Simulation summary

Q: What does AM05 give for Hf$_3$CN$_2$ (space group No. 12) (-3% biaxial strain in the (001) plane, other dimensions held)?
A: The calculated electronic band gap is 0.00 eV.

Task: estimate the PBE result for Cd$_2$Au$_3$ (space group No. 12) (+1% uniaxial strain along [010]).
Answer: calculated electronic band gap 0.00 eV

Task: estimate the HSE06 result for SiC (space group No. 166).
Answer: calculated electronic band gap 1.24 eV
Experimentally, SiC (6H, P63mc) has a band gap of 3.03 eV (300 K).

Q: What does HSE06 give for SrZrO3 (space group Amm2)?
A: The calculated electronic band gap is 4.98 eV.

Q: What does PBE give for WTiO$_5$ (space group No. 107) (at 20 GPa)?
A: The calculated electronic band gap is 1.08 eV.

Q: What does GW (G₀W₀@PBE) give for m-ZrO$_2$?
A: The calculated electronic band gap is 5.11 eV.
Experiment gives it a band gap of 5.5 eV.

Q: What does r2SCAN+rVV10 give for HMnO2 (space group Pmn21) (remark: not the ground state)?
A: The calculated electronic band gap is 0.35 eV.

Q: What does PBEsol give for Mg$_3$SeTe$_2$ (space group No. 44)?
A: The calculated electronic band gap is 2.04 eV.